| crystal | symmetry | case | measured | theory | remark | result |
|---|---|---|---|---|---|---|
| Bi3SbTe6 | - | neutral antisite antimony on the bismuth sublattice (site 1 of 3) in a sheet, calculated in a cell of 20 atoms | - | DFT-r2SCAN | doubtful | IP 5.44 eV |
| tetragonal In5IrLa | P4/mmm | - | a = 4.69 Å (single crystal, single-crystal X-ray diffraction) | DFT-PBE | - | lattice parameter along the a axis 4.754 Å; cell parameter along the c axis 7.677 Å |
| wurtzite AlAs | P63mc | (10-10) surface, 13.9 Å film | - | revPBE | doubtful: it includes the strain energy of another functional's geometry | specific surface energy 0.58 J/m^2 |
| monoclinic ordered In0.5Ga0.5Se | Pm | - | - | MACE-MPA-0+D3(BJ) (machine-learned potential) | - | volume 27.3 A^3/atom |
| orthorhombic MoWTa | Amm2 | (010)-oriented surface, 4.5-Å-thick slab | - | WC | doubtful: it includes the strain energy of another functional's geometry | specific surface energy 3.29 J/m^2 |
| rhombohedral NiRu | R-3m | neutral antisite nickel on the ruthenium sublattice, calculated in a cell of 32 atoms | - | rSCAN | - | DOS within ~0.4 eV of EF 1.374 states/eV per atom |
| orthorhombic TaAgS3 | Cmcm | (110)-oriented surface, 9.7-Å-thick slab | - | DFT-r2SCAN | - | E_vac − E_CBM 5.11 eV |
| AgCuI2 | P3m1 | neutral Cu-on-Ag antisite, 36-atom cell, from the pure elements | - | DFT-PBEsol | - | formation energy E_f 0.14 eV |
| triclinic CdPb5S5Te | P1 | neutral lead vacancy (site 5 of 5), 24-atom host supercell, chemical potentials taken from the elemental phases | - | DFT-PBE | - | formation energy E_f 1.77 eV |
| trigonal Al2InScN4 | P3m1 | neutral scandium vacancy, 32-atom host supercell, chemical potentials taken from the elemental phases | - | DFT-r2SCAN | - | formation energy E_f 9.69 eV |
| C54-TiSi2 | - | (100)-oriented surface, 4.8-Å-thick slab | - | DFT-r2SCAN | - | DOS within ~0.2 eV of EF 0.623 states/eV per atom |
| trigonal PtCrTe4 | P-3m1 | (10-10)-oriented surface, 3.4-Å-thick slab | - | DFT-PBEsol | - | net magnetization 0.67 μ_B/atom |
| W | - | neutral boron interstitial, 32-atom host supercell, chemical potentials taken from the elemental phases | - | PBE+rVV10L | doubtful: it includes the strain energy of another functional's geometry | formation energy E_f 2.28 eV |
| HfScW2V2 | Imm2 | - | - | WC | - | DOS within ~0.4 eV of EF 1.543 states/eV per atom |
| BaCd2CTe | P3m1 | (11-20) surface, 6.6 Å film | - | DFT-PBEsol | - | IP 4.21 eV |
| orthorhombic MoHf3N4 | Pmn21 | - | - | DFT-r2SCAN | - | heat of formation -1.36 eV per atom |
| cubic MnCs2F6 | Fm-3m | neutral fluorine vacancy, calculated in a cell of 36 atoms | - | DFT-PBEsol | - | total magnetic moment per cell 13 μ_B; max. atomic spin moment ms 3.488 μ_B |
| trigonal AlSi5Ge6 | P3m1 | two dopants in close proximity | - | GFN1-xTB (tight binding) | - | calculated energy of the lowest unoccupied state relative to the highest occupied state 0.000 eV |
| CoSi2 | - | thin film exposing the (110) face, ≈9 Å thick, Si → Mo substitution at the outermost Si sites | - | vdW-DF-C09 | - | electron work function 4.78 eV |
| tetragonal Fe2KAs2 | I4/mmm | - | - | DFT-PBEsol | - | DOS within ~0.2 eV of EF 0.826 states/eV per atom; near-EF spin polarization -63.99 %; max. atomic spin moment ms 0.888 μ_B |
| Be2Cd2HgTe5 | R3m | - | - | PET-OMAD-S (machine-learned potential) | - | C44 15.69 GPa |
| Si | - | (110)-oriented surface, 7.7 Å slab, dangling bonds saturated with H | - | DFT-PBE | - | IP 4.77 eV |
| GaSb | - | (110)-oriented surface, 4.3-Å-thick slab | electron affinity 4.06 eV (single crystal, (110) face, photoelectric threshold minus gap) | DFT-PBE | - | E_vac − E_CBM 3.77 eV |
| Pb4SnSe5 | R-3m | (010) surface, 8.6 Å film | - | DFT-PBE | doubtful: it includes the strain energy of another functional's geometry | specific surface energy 0.24 J/m^2 |
| orthorhombic NbTaO5 | Pmc21 | oxygen-site nitrogen (site 1 of 5), dopant: N, 5% | - | HSE06@PBE | - | calculated energy of the lowest unoccupied state relative to the highest occupied state 2.569 eV; total magnetic moment per cell 1 μ_B; max. atomic spin moment ms 0.267 μ_B |
| orthorhombic Ti2La2O7 | Cmc21 | titanium-site scandium (site 2 of 2), 1 in every 8 substituted | undoped Ti2La2O7 (monoclinic perovskite, P21): band gap 3.8 eV | DFT-r2SCAN | - | calculated maximum gap around the Fermi energy 3.300 eV; calculated energy of the lowest unoccupied state relative to the highest occupied state 0.000 eV |
| monoclinic Bi2YSbS6 | Cm | 2D slab, 1-layer-thick film | - | r2SCAN+rVV10 | doubtful | E_vac − E_CBM 4.78 eV |
| trigonal Hg3STe2 | P3m1 | (11-20)-oriented surface, 6.7-Å-thick slab | - | DFT-PBEsol | - | average nearest-neighbor distance 2.643 Å; distance between the top and bottom atomic planes of the slab 5.068 Å; shortest interatomic contact 2.479 Å |
| cubic Ni5Zr | F-43m | nickel-site copper (16-fold site), 1 in every 20 substituted | - | DFT-r2SCAN | doubtful: it includes the strain energy of another functional's geometry | substitution energy E_sub -0.34 eV |
| orthorhombic ordered GaAs0.8Sb0.2 | Imm2 | - | - | GLLB-SC | - | electron effective mass 0.03 m0 |
| W2S3Te | Pmn21 | sheet, 1 layer | - | optB88-vdW | - | calculated Eg 1.62 eV |
| hcp Cu | P63/mmc | (10-10) surface, 6.6 Å film | - | WC | - | DOS within ~0.2 eV of EF 0.374 states/eV per atom |